DFT results

## huebnerite manganese tungstate
vdW-DF-cx results
formation enthalpy: -2.05 eV atom⁻¹
lab value: formation enthalpy = -1305.4 kJ/mol (298 K)

## europium(III) tungstate (C2/c)
GGA-PBE results
formation enthalpy: -2.44 eV atom⁻¹

## cubic Laves phase Cu2Mg
PET-OMat (a learned potential that was trained on PBE), at its own relaxed structure and not DFT's results
formation enthalpy: -0.14 eV atom⁻¹
lab value: formation enthalpy = -35 kJ/mol (C15)

## cuprous chromite (R-3m)
r2SCANh results
formation enthalpy: -1.83 eV atom⁻¹
lab value: formation enthalpy = -670.8 kJ/mol, or -1.738 eV/atom (delafossite 3R, powder, 298 K, third-law analysis of literature emf data with measured heat capacity)

## orthorhombic barium bromide (Pnma)
r2SCANh results
formation enthalpy: -2.60 eV atom⁻¹
lab value: formation enthalpy = -757.2 kJ/mol (quoted from a thermochemical compilation)

## red bronze KMo3O9 (C2/m)
PBE0 results
formation enthalpy: -1.97 eV atom⁻¹

## Tl2Hg3S4 (C2/c)
r2SCAN, corrected for spin-orbit coupling results
formation enthalpy: -0.29 eV atom⁻¹

## rhodium(III) sulfide (Pbcn)
BLYP results
formation enthalpy: -0.42 eV atom⁻¹
lab value: formation enthalpy = -262.47 kJ/mol, or -0.54406 eV/atom (298 K)

## As2O5 (P212121)
r2SCAN0 results
formation enthalpy: -1.23 eV atom⁻¹
lab value: formation enthalpy = -924.9 kJ/mol, or -1.369 eV/atom (orthorhombic, 298.15 K)

## NaInO2 (R-3m)
r2SCANh results
formation enthalpy: -1.88 eV atom⁻¹

## molybdenum pentafluoride (C2/m)
BEEF-vdW results
formation enthalpy: -2.57 eV atom⁻¹
lab value: formation enthalpy = -1385 kJ/mol

## Fe4PrP12 (Im-3)
r2SCAN+rVV10 results
formation enthalpy: -0.57 eV atom⁻¹

## K2ReH9 (P-62m)
r²SCAN results
formation enthalpy: -0.33 eV atom⁻¹

## NaCl-type cerium monosulfide
BEEF-vdW, with its ensemble's spread results
formation enthalpy: -2.10 eV atom⁻¹
lab value: formation enthalpy = -468 kJ/mol, or -2.43 eV/atom (298 K, solution calorimetry)

## BiVO2(SeO3)2 (P21/c)
B3LYP results
remark: it relaxed far from the starting structure
formation enthalpy: -1.37 eV atom⁻¹

## alpha-strontium aluminate
DFT-LDA results
formation enthalpy: -3.37 eV atom⁻¹
lab value: formation enthalpy = -2338.9 kJ/mol (298 K)

## rock-salt MgS (Fm-3m)
revTPSS results
formation enthalpy: -1.56 eV atom⁻¹
lab value: formation enthalpy = -346 kJ/mol (298.15 K)

## delta-hafnium nitride
vdW-DF2 results
formation enthalpy: -1.60 eV atom⁻¹
lab value: formation enthalpy = -88.24 kcal/mol, or -1.913 eV/atom (cubic)

## KBOC (R3m)
r2SCAN0 results
formation enthalpy: -2.61 eV atom⁻¹

## EuO (Fm-3m)
GGA-PBEsol results
formation enthalpy: -2.93 eV atom⁻¹
lab value: formation enthalpy = -589.9 kJ/mol (cubic, 298 K)

## Zn2MoO7Te (P21)
rVV10 results
formation enthalpy: -1.69 eV atom⁻¹

## ceria (CeO2) (Fm-3m)
vdW-DF-cx results
formation enthalpy: -3.55 eV atom⁻¹
lab value: formation enthalpy = -1083 kJ/mol (298.15 K)

## silicon tetraiodide (Pa-3)
vdW-DF3-opt2 results
formation enthalpy: -0.31 eV atom⁻¹
lab value: formation enthalpy = -45.3 kcal/mol (298 K)

## hP12-tungsten diboride
GGA-PBEsol results
formation enthalpy: -0.38 eV atom⁻¹